Volume, by material and method

InO(OH) (Pmn21): experiment: 9.80 Å³/atom (diffraction) | calculated: hybrid DFT (HSE06) 10.03 Å³/atom; the RPA on the volume (on r2SCAN's orbitals) 10.03 Å³/atom; DFT (LDA) 9.52 Å³/atom; DFT (r2SCAN) 10.03 Å³/atom; WC 10.04 Å³/atom; DFT (PBE) 10.42 Å³/atom; SevenNet-0+D3(BJ) (machine-learned potential) 10.21 Å³/atom; DFT (PBEsol) 9.927 Å³/atom
AgGaP2Se6 (P-31c): experiment: 23.44 Å³/atom (diffraction) | calculated: r2SCAN+rVV10 23.56 Å³/atom; CHGNet 0.3.0+D3(BJ) (machine-learned potential) 21.72 Å³/atom; rev-vdW-DF2 23.58 Å³/atom; optPBE-vdW 25.01 Å³/atom; PET-OMat-S+D3(BJ) (machine-learned potential) 23.14 Å³/atom; HSE06+D3 23.96 Å³/atom; r2SCAN+D4 23.72 Å³/atom; DFT (r2SCAN) 24.84 Å³/atom
K2NaMoF6 (Fm-3m): experiment: 15.36 Å³/atom (diffraction) | calculated: DFT (PBE) 16.16 Å³/atom; r2SCAN+U 15.34 Å³/atom; DFT (r2SCAN) 15.25 Å³/atom; PET-OMat-S (machine-learned potential) 16.41 Å³/atom
Cs3CdBr5 (I4/mcm): experiment: 40.29 Å³/atom (diffraction) | calculated: r2SCAN+rVV10 39.01 Å³/atom; DFT (r2SCAN) 41.14 Å³/atom; DFT (PBEsol) 39.36 Å³/atom; DFT (LDA) 36.58 Å³/atom; SevenNet-0 (machine-learned potential) 43.72 Å³/atom; DFT (PBE) 43.78 Å³/atom
Eu3AuO6 (P-1): experiment: 14.30 Å³/atom (diffraction) | calculated: DFT (r2SCAN) 14.26 Å³/atom
Mo8P5 (Pm): experiment: 14.29 Å³/atom (diffraction) | calculated: DFT (PBE) 14.44 Å³/atom; DFT (r2SCAN) 14.29 Å³/atom
NdAg2Si2 (I4/mmm): experiment: 18.97 Å³/atom (diffraction) | calculated: DFT (r2SCAN) 19.11 Å³/atom
C4H8Cl3MnN (Cmc21): experiment: 12.24 Å³/atom (273 K, diffraction) | calculated: r2SCAN+rVV10 11.66 Å³/atom
FeSb2 (Pnnm): experiment: 20.32 Å³/atom (diffraction); 20.94 Å³/atom (diffraction) | calculated: DFT (r2SCAN) 21.06 Å³/atom; DFT (LDA) 18.96 Å³/atom; MACE-MPA-0 (machine-learned potential) 20.18 Å³/atom; SevenNet-0 (machine-learned potential) 20.43 Å³/atom; DFT (PBEsol) 19.29 Å³/atom; PET-OMAD-S (machine-learned potential) 19.32 Å³/atom; revTPSS 19.18 Å³/atom; DFT (PBE) 20.65 Å³/atom
ScPd2Ga (Fm-3m): experiment: 15.97 Å³/atom (diffraction) | calculated: vdW-DF2 17.9 Å³/atom; DFT (PBEsol) 15.6 Å³/atom; SevenNet-l3i5 (machine-learned potential) 16.37 Å³/atom; PET-OMAD-S (machine-learned potential) 15.57 Å³/atom; DFT (LDA) 15.13 Å³/atom; DFT (PBE) 16.31 Å³/atom; MS2 15.77 Å³/atom; DFT (r2SCAN) 15.9 Å³/atom
Mn(C3H6O)2(SCN)2 (P-1): experiment: 12.28 Å³/atom (298 K, diffraction) | calculated: r2SCAN+rVV10 11.28 Å³/atom
PrRh3B2 (P6/mmm): experiment: 13.37 Å³/atom (diffraction) | calculated: r2SCAN+rVV10 13.43 Å³/atom; DFT (r2SCAN) 13.54 Å³/atom; BEEF-vdW 13.71 Å³/atom; SevenNet-l3i5 (machine-learned potential) 13.82 Å³/atom; DFT (PBEsol) 12.99 Å³/atom
Tm4Mn4Sn7 (I4/mmm): experiment: 21.54 Å³/atom (diffraction) | calculated: DFT (r2SCAN) 22.14 Å³/atom; DFT (PBE) 21.65 Å³/atom
AlB2-type CrB2 (P6/mmm): experiment: 7.82 Å³/atom (diffraction) | calculated: hybrid DFT (HSE06) 7.942 Å³/atom; DFT (PBEsol) 7.392 Å³/atom; PBE0 7.92 Å³/atom; PBE+D3 7.47 Å³/atom; DFT (r2SCAN) 7.82 Å³/atom; r2SCAN+D4 7.72 Å³/atom; MS-PBEl 7.883 Å³/atom; HSEsol 7.75 Å³/atom
Ba2CePtO6 (Fm-3m): experiment: 14.86 Å³/atom (diffraction) | calculated: hybrid DFT (HSE06) 14.78 Å³/atom; DFT (r2SCAN) 15.01 Å³/atom; r2SCAN+U 15.02 Å³/atom; DFT (PBE) 15.31 Å³/atom
K2NiP2 (Cmcm): experiment: 24.76 Å³/atom (diffraction) | calculated: r2SCANh 24.36 Å³/atom; r2SCAN+rVV10 23.82 Å³/atom; DFT (r2SCAN) 24.4 Å³/atom; DFT (PBE) 25.15 Å³/atom; hybrid DFT (HSE06) 24.78 Å³/atom